Calculated properties

Heusler LaAu2In was studied in PBE, where its mean atomic volume equals 23.8 Å3/atom. Within r2SCAN+rVV10, NiSn17Se36 [P-3m1, No. 164] is found to have a mean atomic volume of 25.9 Å3/atom. Within r2SCAN, SrPtP [P63/mmc, No. 194] is found to have a mean atomic volume of 22.0 Å3/atom. LaGd2Al4 [Immm] was studied in r2SCAN, where its mean atomic volume equals 25.6 Å3/atom. Within r2SCAN, Ca2(PF6)2ClF [P-1, No. 2] is found to have a mean atomic volume of 13.2 Å3/atom. Within r2SCAN, Sr3H2(BH4)2F2 [Cc, No. 9] is found to have a mean atomic volume of 11.0 Å3/atom. In the lab, ZnRh2O4 (Fd-3m) shows a volume of 11.12 Å³/atom (diffraction). Within r2SCAN, spinel zinc rhodate is found to have a mean atomic volume of 11.0 Å3/atom. Measurements on TaN (P6/mmm) find a volume of 11.31 Å³/atom (diffraction). δ-TaN [Fm-3m] was studied in r2SCAN+rVV10, where its mean atomic volume equals 10.6 Å3/atom. Within r2SCAN, Ra2ScGaO5 [Imma, No. 74] is found to have a mean atomic volume of 16.0 Å3/atom. Within r2SCAN, Zn4P6N12S [I-43m, No. 217] is found to have a mean atomic volume of 11.9 Å3/atom. Within r2SCAN+rVV10, HgI3Cl [P1, No. 1] is found to have a mean atomic volume of 36.1 Å3/atom. CeNiSi [I41md, No. 109] was studied in r2SCAN, where its mean atomic volume equals 18.9 Å3/atom. Within r2SCAN, LuZrOs2 [Fm-3m, No. 225] is found to have a mean atomic volume of 17.8 Å3/atom. CaLaS2F [P4/nmm] was studied in r2SCAN, where its mean atomic volume equals 20.9 Å3/atom. Within r2SCAN+rVV10, ThCoSi3 [I4mm] is found to have a mean atomic volume of 16.2 Å3/atom. Experimentally, TbCo2Si2 (I4/mmm) has a volume of 14.82 Å³/atom (diffraction). TbCo2Si2 [I4/mmm, No. 139] was studied in r2SCAN, where its mean atomic volume equals 14.5 Å3/atom.